Benchmark for Pr2Pd2Pb (P4/mbm)

Volume. Calculations give 24.67 Å³/atom with r2SCAN meta-GGA. Experiment gives 23.81 Å³/atom (diffraction).